Simulation summary

crystal; symmetry; system; method; remark; result; lab value
ordered Si0.5Ge0.5; R-3m; As_Si, 1 out of 14; PBE+D3(BJ); doubtful: it includes the strain energy of another functional's geometry; substitution energy 0.55 eV; -
ordered ZnSe0.5Te0.25S0.25; I-42m; Se_S^0, 32-atom host supercell, chemical potentials taken from the elemental phases; PBEsol; -; formation enthalpy 0.31 eV; -
HfSi2; -; (001)-cut slab, roughly 9 Å in thickness, outermost Hf sites occupied by Ti; r2SCAN; -; density of states within about 0.2 eV of the Fermi energy 0.368 states/eV per atom; -
ordered Ge0.5Sn0.5O2; Cmmm; Vac_Ge^0, 24-atom host supercell, chemical potentials taken from the elemental phases; r2SCAN; -; formation enthalpy 12.32 eV; -
MoSSe; Cm; 2D form, layer number N = 1; LDA; doubtful; ionization potential 5.60 eV; -
MoGaAs; I4mm; (100) surface, 8.2 Å film; r2SCAN; doubtful: it includes the strain energy of another functional's geometry; surface energy 1.89 J m-2; -
1T-SnSe2; P-3m1; 2D form, 3 ML; LDA; -; calculated VBM–CBM gap 0.53 eV; bulk SnSe2 (trigonal, P-3m1): band gap = 0.97 eV
ordered Ge0.375Sn0.375Si0.25; Cm; -; PBE; -; "density of states within about 0.4 eV of the Fermi energy 0.094 states/eV per atom; alloy formation enthalpy from the Cm parent compounds Ge3Si5 and Ge3Sn5 43.77 meV/atom"; -
AgHf2N3; R-3m; (11-20)-oriented surface, 9.8-Å-thick slab; PBEsol; -; surface energy 1.88 J m-2; -
PbBr2; -; 2D form; PBE; -; E_vac − E_CBM 4.58 eV; -
theta-Al2O3; C2/m; (001)-oriented surface, 22.0-Å-thick slab; PBEsol+D3; -; ionization potential 6.70 eV; -
monoclinic NiWO4; -; Ga_Ni, 1 out of 4; PBE; -; "calculated maximum gap around the Fermi energy 0.621 eV; calculated energy gap between occupied and unoccupied states 0.000 eV"; NiWO4 (P2/c): optical gap = 3.0 eV (from a Tauc plot that assumes an indirect gap, at room temperature, by optical absorption, on a platelet of compacted powder)